{"formula": "BaBiSbSe₂", "sg": "P3m1, #156", "xc": "r2SCAN", "average volume per atom [Å3/atom]": 33.1}
{"formula": "Li₁₁Ni₁₃O₃₂", "sg": "R32, #155", "xc": "r2SCAN", "average volume per atom [Å3/atom]": 9.0}
{"formula": "CeMnCl₆", "sg": "P2/c, #13", "xc": "r2SCAN+U", "average volume per atom [Å3/atom]": 27.0}
{"formula": "HoCoB₅O₁₀", "sg": "P2₁/c, #14", "xc": "r2SCAN+U", "average volume per atom [Å3/atom]": 8.8, "observed": "volume = 8.87 Å³/atom (diffraction)"}